First-principles data

r2SCAN run on Gd2O3 (Pnma) finished: mean atomic volume = 13.5 Å^3/atom [expt.: Gd2O3 (Ia-3): volume = 15.70 Å³/atom (diffraction)]
r2SCAN run on LuTe3 (Cmcm) finished: mean atomic volume = 30.0 Å^3/atom
r2SCAN run on LiNiGaAl (F-43m) finished: mean atomic volume = 12.4 Å^3/atom
r²SCANh run on AcGaO3 (R-3c) finished: mean atomic volume = 12.2 Å^3/atom
r2SCAN run on Cs6K4Pd3Pt2C10 (C2/m) finished: mean atomic volume = 27.1 Å^3/atom
r2SCAN run on SnPTe3 (R-3) finished: mean atomic volume = 35.4 Å^3/atom
r²SCAN+rVV10 run on MgTaRu2 (Fm-3m) finished: mean atomic volume = 14.9 Å^3/atom
r²SCAN+rVV10 run on Ga2Se5 (C2) finished: mean atomic volume = 25.2 Å^3/atom
HSE06 run on Li3Ba2NbN4 (C2/c) finished: mean atomic volume = 15.3 Å^3/atom
r²SCAN+rVV10 run on Ni2AsSe (P-6m2) finished: mean atomic volume = 14.5 Å^3/atom
r2SCAN run on MgPtGe (Pnma) finished: mean atomic volume = 17.0 Å^3/atom
PBEsol run on Re2OsC (P6_3/mmc) finished: mean atomic volume = 12.1 Å^3/atom